| Formula | Symmetry | Method | V/N [Å^3/atom] | observed |
|---|---|---|---|---|
| Ho2SbO2 | I4/mmm | PBEsol | 19.0 | - |
| K₂LiRhF₆ | Fm3̄m | SevenNet-0 (machine-learned potential) | 13.8 | - |
| Co2IrCu3Al3 | Fmm2 | PBEsol | 12.1 | - |
| ReO3-type uranyl oxide | - | r2SCAN | 17.7 | volume = 17.82 Å³/atom (diffraction) |
| BaCd | Pm3̄m | PBEsol | 35.7 | - |
| MgAg₈In₂ | C2/m | PBEsol | 17.6 | - |
| lanthanum lutetium oxide | C2/m | PBEsol | 14.4 | - |
| BeHg3S4 | P-43m | SCAN | 22.2 | - |
| Mg₂RuIrZn₂ | Pm | PET-OMat-S (machine-learned potential) | 15.1 | - |
| BaAl₂Si₂ | I4/mmm | SOGGA | 20.7 | BaAl2Si2 (Pnma): volume = 23.12 Å³/atom (10 K, diffraction) |
| BaZnSi | P6₃/mmc | r2SCAN | 26.9 | volume = 26.90 Å³/atom (diffraction) |
| BaMg₆Zn₄ | P6̄m2 | HSE06 | 22.5 | - |
| Cs₂K₂Mg₄Sb₃As | I4mm | PBEsol | 32.5 | - |
| Mg4IrRhGe2 | P-6m2 | PET-OMat-S (machine-learned potential) | 17.7 | - |
| TiCo₂Al₂ | R3m | PET-OMat-S (machine-learned potential) | 13.4 | - |
| RbYTlInI₆ | R3 | PET-MAD-S 1.6 (machine-learned potential) | 48.5 | - |
| Y₅Nb₂O₁₂ | C2/m | PBEsol | 13.2 | - |
| CuAlSSe | Cc | HSE06 | 20.2 | - |
| Ag4Cu5 | C2/m | r2SCAN | 14.1 | - |
| RbCl2F | P4/mmm | PET-MAD-S 1.6 (machine-learned potential) | 26.9 | - |
| Pt₄S₃Se₅ | Cm | HSE06+D3 | 19.9 | - |
| Cu₃Si₂ | R3̄m | PBEsol | 12.2 | - |
| RuNi₄Pd | P4/mmm | PET-OMat-S (machine-learned potential) | 12.1 | - |
| EuAuZn₂Ge | Fmm2 | HSE06 | 20.6 | - |
| Nb₂CuSi₂ | Immm | r²SCAN+SOC | 14.5 | - |
| Cs₃Al₂GaBi₃H₃ | R3 | HISS+SOC | 29.9 | - |
| SrGa₅ | P6/mmm | PET-OMAD-S (machine-learned potential) | 20.4 | - |
| CoNiCuAl₂ | P3m1 | r2SCAN | 12.9 | - |
| Sr₃Au₂Ga₄ | C2/m | MACE-MPA-0 (machine-learned potential) | 24.9 | - |
| Ag₂Se₂S | C2/m | PBEsol | 22.5 | - |
| Ba₂TiSnO₆ | Fm3̄m | PET-OMat-S (machine-learned potential) | 13.9 | - |
| Pd₆In₅Sn₃ | Cm | PBEsol | 20.6 | - |